Relaxed structures from a DFT study of interstitial As in GaN (P63mc)

They can include metastable forms, forms that only their symmetry keeps from distorting, and reference structures, such as a clean host or a free molecule. Many lattices were held, and may come from another functional.

A supercell with the defect (1 As, 36 Ga and 36 N atoms, charge +3), relaxed in r2SCAN:
73
Lattice="9.567 0 0 4.7835 8.2853 0 0 0 10.3854" pbc="T T T"
Ga 3.213 1.862 0.034
Ga 4.785 4.581 0.001
Ga 7.985 4.569 0
Ga 11.175 4.597 0.005
Ga 9.6 7.373 0.003
As 9.82 0.481 1.03
N 4.799 4.617 1.948
N 7.981 4.608 1.949
N 9.558 7.38 1.948
N 6.319 7.495 1.935
N 3.238 1.87 1.988
N 6.409 1.853 1.957
N 11.162 4.588 1.954
N 12.717 7.367 1.987
N 9.666 1.778 2.262
Ga 4.822 0.928 2.602
Ga 3.212 3.715 2.612
Ga 6.379 3.694 2.597
Ga 9.58 3.724 2.626
Ga 4.74 6.399 2.647
Ga 8.009 6.446 2.591
Ga 11.122 6.423 2.603
Ga 7.846 0.902 2.772
Ga 1.848 1.011 2.929
N 4.785 0.928 4.548
N 6.373 3.693 4.535
N 11.148 6.447 4.54
N 7.964 6.466 4.525
N 3.201 3.689 4.556
N 9.569 3.685 4.581
N 4.79 6.45 4.567
N 7.961 0.925 4.673
N 1.632 0.931 4.779
Ga 6.339 1.878 5.204
Ga 9.555 1.869 5.244
Ga 4.79 4.602 5.204
Ga 7.953 4.617 5.152
Ga 11.184 4.617 5.175
Ga 6.381 7.323 5.234
Ga 12.741 7.328 5.193
Ga 9.571 7.38 5.188
Ga 3.267 1.891 5.275
N 6.318 1.868 7.132
N 4.778 4.59 7.149
N 7.933 4.619 7.095
N 11.201 4.623 7.116
N 12.747 7.32 7.126
N 9.572 7.375 7.141
N 3.211 1.858 7.206
N 6.376 7.326 7.187
N 9.548 1.856 7.299
Ga 7.83 0.851 7.647
Ga 1.66 0.877 7.664
Ga 9.568 3.849 7.662
Ga 8.006 6.43 7.748
Ga 4.781 0.914 7.826
Ga 3.193 3.697 7.817
Ga 6.367 3.69 7.792
Ga 4.758 6.411 7.77
Ga 11.152 6.44 7.782
Ga 9.473 1.946 9.428
N 7.878 0.902 9.617
N 9.58 3.778 9.65
N 6.389 3.685 9.747
N 4.778 6.413 9.727
N 8.065 6.393 9.707
N 11.158 6.427 9.735
N 1.596 0.912 9.787
N 4.774 0.922 9.774
N 3.187 3.676 9.765
Ga 6.471 7.187 10.179
Ga 12.717 7.336 10.347
Ga 6.371 1.854 10.384

A supercell with the defect (1 As, 96 Ga and 96 N atoms, charge +3), relaxed in r2SCAN:
193
Lattice="12.756 0 0 6.378 11.047 0 0 0 15.5782" pbc="T T T"
Ga 3.223 1.866 0.025
Ga 4.79 4.603 -0.001
Ga 15.94 7.35 0.001
Ga 11.203 10.133 -0.001
Ga 14.345 10.128 -0.001
As 12.988 0.475 1.029
N 11.174 4.588 1.947
N 14.359 4.591 1.95
N 9.558 7.383 1.947
N 7.912 10.248 1.921
N 9.576 1.848 1.952
N 3.252 1.872 1.982
N 6.401 1.855 1.952
N 4.799 4.615 1.954
N 7.985 4.61 1.952
N 6.383 7.372 1.951
N 12.754 7.362 1.951
N 15.943 7.358 1.955
N 11.159 10.143 1.953
N 14.343 10.13 1.955
N 17.503 10.127 1.977
N 12.853 1.78 2.245
Ga 4.847 0.931 2.62
Ga 7.966 0.921 2.605
Ga 3.22 3.724 2.625
Ga 6.391 3.694 2.603
Ga 9.567 3.693 2.611
Ga 12.772 3.738 2.629
Ga 4.782 6.445 2.605
Ga 7.974 6.442 2.604
Ga 11.167 6.445 2.6
Ga 14.347 6.444 2.601
Ga 9.618 9.196 2.611
Ga 12.757 9.199 2.601
Ga 15.897 9.178 2.622
Ga 6.328 9.152 2.662
Ga 11.011 0.898 2.77
Ga 1.859 1.006 2.904
N 11.16 6.444 4.546
N 7.973 6.451 4.55
N 9.557 9.219 4.544
N 12.752 9.209 4.548
N 4.793 0.927 4.568
N 7.981 0.924 4.555
N 3.195 3.685 4.573
N 6.383 3.688 4.552
N 9.573 3.682 4.56
N 12.761 3.68 4.569
N 14.35 6.439 4.55
N 4.787 6.452 4.552
N 6.381 9.215 4.582
N 15.942 9.205 4.565
N 1.642 0.922 4.738
N 11.149 0.918 4.653
Ga 6.392 1.851 5.204
Ga 9.541 1.859 5.249
Ga 4.797 4.614 5.204
Ga 7.974 4.609 5.195
Ga 11.162 4.608 5.208
Ga 14.356 4.609 5.218
Ga 6.379 7.353 5.212
Ga 9.568 7.362 5.194
Ga 12.757 7.367 5.191
Ga 15.943 7.358 5.201
Ga 11.169 10.132 5.207
Ga 14.344 10.128 5.202
Ga 17.526 10.107 5.249
Ga 3.256 1.876 5.3
Ga 12.752 1.859 5.254
Ga 7.979 10.098 5.268
N 7.97 4.607 7.143
N 9.566 7.37 7.142
N 12.756 7.368 7.139
N 15.945 7.362 7.147
N 14.346 10.127 7.148
N 3.202 1.849 7.221
N 6.379 1.846 7.152
N 9.562 1.844 7.185
N 12.755 1.844 7.197
N 4.788 4.607 7.151
N 11.165 4.604 7.158
N 14.35 4.602 7.167
N 6.377 7.364 7.155
N 7.973 10.121 7.201
N 11.159 10.128 7.154
N 17.538 10.123 7.187
Ga 1.597 0.923 7.821
Ga 4.803 0.916 7.811
Ga 7.961 0.916 7.794
Ga 11.156 0.922 7.813
Ga 3.2 3.702 7.808
Ga 6.38 3.686 7.793
Ga 9.559 3.696 7.786
Ga 12.755 3.691 7.81
Ga 4.781 6.444 7.791
Ga 7.974 6.443 7.786
Ga 11.164 6.453 7.777
Ga 14.347 6.453 7.782
Ga 6.375 9.192 7.808
Ga 9.578 9.199 7.804
Ga 12.756 9.203 7.787
Ga 15.929 9.198 7.79
N 7.958 0.916 9.741
N 6.377 3.683 9.747
N 9.556 3.694 9.732
N 4.781 6.443 9.744
N 7.973 6.444 9.738
N 11.164 6.457 9.728
N 14.348 6.456 9.733
N 12.757 9.206 9.741
N 15.932 9.202 9.739
N 1.588 0.924 9.8
N 4.79 0.919 9.758
N 11.159 0.925 9.787
N 3.198 3.69 9.754
N 12.756 3.689 9.783
N 6.38 9.195 9.757
N 9.576 9.205 9.757
Ga 9.532 1.859 10.344
Ga 11.135 4.626 10.346
Ga 17.529 10.1 10.346
Ga 6.378 1.847 10.387
Ga 3.21 1.854 10.367
Ga 12.747 1.853 10.379
Ga 4.792 4.608 10.388
Ga 7.964 4.608 10.38
Ga 14.374 4.627 10.354
Ga 6.377 7.347 10.375
Ga 9.567 7.356 10.367
Ga 12.756 7.369 10.376
Ga 15.944 7.363 10.374
Ga 7.976 10.104 10.364
Ga 11.175 10.128 10.379
Ga 14.345 10.127 10.377
N 6.366 1.847 12.345
N 3.207 1.85 12.34
N 9.508 1.865 12.294
N 4.784 4.6 12.345
N 7.963 4.604 12.338
N 11.116 4.635 12.299
N 14.393 4.638 12.306
N 6.375 7.344 12.331
N 9.561 7.35 12.324
N 12.755 7.364 12.338
N 15.949 7.359 12.332
N 7.978 10.089 12.349
N 11.174 10.132 12.336
N 14.348 10.13 12.337
N 17.524 10.08 12.303
N 12.741 1.858 12.481
Ga 1.667 0.874 12.842
Ga 11.017 0.852 12.824
Ga 12.756 3.865 12.841
Ga 6.357 9.17 12.934
Ga 9.613 9.172 12.921
Ga 4.798 0.918 12.983
Ga 7.943 0.92 12.975
Ga 3.199 3.693 12.979
Ga 6.376 3.685 12.98
Ga 9.548 3.691 12.966
Ga 4.779 6.436 12.975
Ga 7.969 6.436 12.972
Ga 11.154 6.463 12.971
Ga 14.36 6.469 12.977
Ga 12.763 9.203 12.975
Ga 15.919 9.182 12.959
Ga 12.663 1.952 14.61
N 11.064 0.903 14.802
N 12.757 3.789 14.838
N 4.775 0.92 14.945
N 7.964 0.919 14.936
N 3.187 3.676 14.94
N 6.378 3.684 14.939
N 9.57 3.683 14.927
N 4.777 6.438 14.935
N 7.978 6.443 14.934
N 11.173 6.435 14.93
N 14.354 6.441 14.934
N 9.66 9.149 14.892
N 6.37 9.171 14.904
N 12.768 9.201 14.934
N 15.923 9.186 14.921
N 1.6 0.911 14.964
Ga 8.066 9.944 15.373
Ga 17.486 10.086 15.526
Ga 6.381 1.849 15.576
Ga 9.541 1.854 15.567
Ga 7.971 4.6 15.575
Ga 11.15 4.607 15.571
Ga 14.366 4.611 15.574
Ga 6.372 7.328 15.573
Ga 9.587 7.317 15.572
Ga 12.763 7.362 15.574

A supercell with the defect (1 As, 36 Ga and 36 N atoms, charge +3), relaxed in HSE06 with r2SCAN's correction to the forces for the k-mesh:
73
Lattice="9.5511 0 0 4.7755 8.2715 0 0 0 10.3603" pbc="T T T"
Ga 3.206 1.859 0.043
Ga 4.775 4.57 0.001
Ga 11.158 4.594 0.005
Ga 9.588 7.361 0.004
As 0.295 0.467 1.015
N 4.792 4.612 1.946
N 7.969 4.602 1.945
N 9.542 7.368 1.945
N 6.303 7.493 1.926
N 6.402 1.849 1.954
N 3.237 1.867 1.993
N 11.144 4.581 1.951
N 12.691 7.351 1.988
N 9.661 1.768 2.245
Ga 4.818 0.927 2.598
Ga 3.208 3.711 2.606
Ga 6.37 3.687 2.589
Ga 9.569 3.712 2.614
Ga 4.726 6.392 2.639
Ga 8 6.436 2.584
Ga 11.105 6.413 2.598
Ga 7.848 0.899 2.752
Ga 1.844 1.021 2.93
N 4.776 0.927 4.541
N 3.195 3.683 4.548
N 6.362 3.687 4.523
N 11.127 6.435 4.532
N 7.949 6.456 4.515
N 9.554 3.678 4.568
N 4.781 6.439 4.557
N 7.948 0.924 4.655
N 1.63 0.93 4.774
Ga 7.939 4.608 5.135
Ga 6.33 1.874 5.188
Ga 9.534 1.865 5.221
Ga 4.782 4.594 5.189
Ga 11.165 4.61 5.162
Ga 6.369 7.309 5.22
Ga 12.718 7.317 5.177
Ga 9.555 7.368 5.175
Ga 3.263 1.889 5.265
N 6.304 1.864 7.113
N 4.768 4.581 7.132
N 7.92 4.611 7.075
N 11.181 4.616 7.101
N 12.724 7.31 7.107
N 9.557 7.363 7.125
N 3.199 1.853 7.195
N 6.364 7.315 7.178
N 9.529 1.854 7.286
Ga 7.81 0.847 7.632
Ga 1.647 0.879 7.625
Ga 9.553 3.847 7.641
Ga 4.743 6.398 7.747
Ga 7.998 6.417 7.722
Ga 4.771 0.913 7.809
Ga 3.186 3.691 7.799
Ga 6.356 3.684 7.77
Ga 11.135 6.431 7.765
Ga 9.442 1.95 9.403
N 7.863 0.905 9.593
N 9.565 3.772 9.626
N 3.18 3.667 9.744
N 6.379 3.68 9.723
N 4.769 6.397 9.701
N 8.058 6.38 9.68
N 11.147 6.422 9.715
N 1.568 0.913 9.815
N 4.761 0.921 9.753
Ga 6.461 7.151 10.126
Ga 12.702 7.334 10.333
Ga 6.358 1.85 10.358
Ga 7.974 4.559 10.359

A supercell with the defect (1 As, 36 Ga and 36 N atoms, charge +3), relaxed in PBEsol with r2SCAN's correction to the forces for the k-mesh:
73
Lattice="9.5416 0 0 4.7708 8.2633 0 0 0 10.3637" pbc="T T T"
Ga 6.358 1.85 0.003
Ga 3.198 1.852 0.024
Ga 4.776 4.57 0.002
Ga 7.963 4.561 0
Ga 11.145 4.579 0.003
Ga 9.566 7.354 0.003
As 9.699 0.456 1.044
N 4.781 4.6 1.944
N 7.957 4.594 1.945
N 11.133 4.58 1.948
N 6.316 7.447 1.938
N 9.537 7.36 1.942
N 3.217 1.862 1.974
N 6.378 1.852 1.956
N 12.705 7.367 1.97
N 9.605 1.782 2.27
Ga 4.796 0.927 2.596
Ga 3.199 3.699 2.604
Ga 6.359 3.687 2.596
Ga 9.55 3.721 2.623
Ga 4.743 6.372 2.648
Ga 7.987 6.426 2.588
Ga 11.097 6.411 2.596
Ga 7.798 0.918 2.796
Ga 1.826 0.989 2.895
N 4.775 0.927 4.536
N 3.195 3.681 4.542
N 6.357 3.684 4.529
N 7.95 6.448 4.517
N 11.126 6.436 4.527
N 9.546 3.68 4.572
N 4.778 6.432 4.561
N 1.628 0.928 4.749
N 7.937 0.924 4.682
Ga 7.933 4.607 5.146
Ga 6.319 1.877 5.208
Ga 9.537 1.866 5.227
Ga 4.777 4.59 5.198
Ga 11.158 4.607 5.16
Ga 6.369 7.305 5.217
Ga 12.713 7.308 5.193
Ga 9.547 7.362 5.176
Ga 3.255 1.884 5.252
N 6.309 1.862 7.131
N 4.768 4.58 7.138
N 7.911 4.608 7.082
N 11.173 4.61 7.096
N 12.717 7.302 7.123
N 9.546 7.356 7.123
N 3.21 1.855 7.177
N 6.361 7.305 7.16
N 9.53 1.852 7.273
Ga 1.668 0.871 7.649
Ga 7.828 0.856 7.639
Ga 9.543 3.836 7.64
Ga 7.983 6.415 7.734
Ga 4.771 0.912 7.81
Ga 3.186 3.686 7.797
Ga 6.353 3.682 7.781
Ga 4.756 6.397 7.759
Ga 11.118 6.421 7.757
Ga 9.489 1.943 9.421
N 7.882 0.9 9.624
N 9.554 3.774 9.627
N 1.612 0.905 9.72
N 3.182 3.668 9.741
N 6.374 3.675 9.73
N 4.771 6.403 9.715
N 8.038 6.379 9.687
N 11.113 6.401 9.706
N 4.769 0.92 9.753
Ga 6.46 7.197 10.183
Ga 12.664 7.288 10.295
